Simulation summary

We ran DFT (r2SCAN) on InRhO4 [#14] and found that its formation energy from the elements is -1.12 eV per atom.
We ran optB86b-vdW on GaCl3 [Cmce] and found that its formation energy from the elements is -1.26 eV per atom. As measured, GaCl3 (C2/m) has a formation enthalpy of -525 kJ/mol (298 K, thermochemical tables).
We ran hybrid DFT (HSE06) on V2O5 [C2/m] and found that its formation energy from the elements is -2.35 eV per atom. Experiment gives V2O5 (Pmmn) a formation enthalpy of -373 kcal/mol (298 K).
When HfTaMoTl [#139] is calculated with DFT (PBEsol), the formation energy from the elements is -0.03 eV per atom.
When CoMnSnF6 [#146] is calculated with hybrid DFT (HSE06), the formation energy from the elements is -2.51 eV per atom.
We ran DFT (r2SCAN) on Ta5Zn [#11] and found that its formation energy from the elements is 0.03 eV per atom.
When Mg11BeSnSi11As24 [P1] is calculated with r2SCANh, the formation energy from the elements is -0.41 eV per atom.
When AgTa3O8 [#72] is calculated with DFT (r2SCAN), the formation energy from the elements is -2.73 eV per atom.
We ran vdW-DF3-opt2 on zirconium trisulfide [#11] and found that its formation energy from the elements is -1.34 eV per atom. Experiment gives it a formation enthalpy of -619.8 kJ/mol (powder, assessed value from Chemical Thermodynamics of Zirconium).
When Al4W3N8 [#194] is calculated with DFT (r2SCAN), the formation energy from the elements is -0.84 eV per atom.
When Ba2YPd3 [P-4m2] is calculated with DFT (r2SCAN), the formation energy from the elements is -0.61 eV per atom.
We ran rev-vdW-DF2 on Pt2Br3F5 [P-1] and found that its formation energy from the elements is -0.95 eV per atom.
We ran DFT (r2SCAN) on SrPd5Pt3TlSi8 [P1] and found that its formation energy from the elements is -0.61 eV per atom.
We ran DFT (r2SCAN) on YbIr3Ge2 [#74] and found that its formation energy from the elements is -0.61 eV per atom.
When Sc2B3C [#191] is calculated with DFT (PBEsol), the formation energy from the elements is -0.85 eV per atom.
We ran DFT (r2SCAN) on MgMo9Zn7Al18Ge [#1] and found that its formation energy from the elements is -0.12 eV per atom.
When Zr4BN2 [#63] is calculated with DFT (r2SCAN), the formation energy from the elements is -1.34 eV per atom.
When LaAl44Si15 [#83] is calculated with DFT (r2SCAN), the formation energy from the elements is 0.15 eV per atom.
When NaPtRhO4 [#62] is calculated with DFT (r2SCAN), the formation energy from the elements is -1.05 eV per atom.
We ran r2SCAN+rVV10 on Mg2CoCuSb2 [P-4m2] and found that its formation energy from the elements is -0.23 eV per atom.
When ReIr3 [#194] is calculated with DFT (r2SCAN), the formation energy from the elements is -0.14 eV per atom.
We ran DFT (r2SCAN) on Cs4WAs2Se2 [#37] and found that its formation energy from the elements is -0.83 eV per atom.
We ran DFT (r2SCAN) on Nd2PmPa3O12 [Fddd] and found that its formation energy from the elements is -3.94 eV per atom.
When Ni7PdGa16S32 [#12] is calculated with r2SCAN+rVV10, the formation energy from the elements is -0.73 eV per atom.
When Au2Zr6N5 [#166] is calculated with DFT (r2SCAN), the formation energy from the elements is -1.57 eV per atom.
We ran DFT (r2SCAN) on Hf4Zr3SbO16 [#1] and found that its formation energy from the elements is -3.43 eV per atom.
We ran hybrid DFT (HSE06) on Ni2MnO3 [#225] and found that its formation energy from the elements is -1.59 eV per atom.
We ran DFT (r2SCAN) on Ba3GeO4 [#160] and found that its formation energy from the elements is -2.53 eV per atom.
When Ba7V4O17 [#166] is calculated with DFT (r2SCAN), the formation energy from the elements is -3.03 eV per atom.
We ran DFT (r2SCAN) on Ca4MgTe3Se2 [Cm] and found that its formation energy from the elements is -1.85 eV per atom.
When NaZrIr5Si2 [P4/mmm] is calculated with DFT (r2SCAN), the formation energy from the elements is -0.59 eV per atom.
We ran DFT (r2SCAN) on Nb2CoAl3 [#194] and found that its formation energy from the elements is -0.47 eV per atom.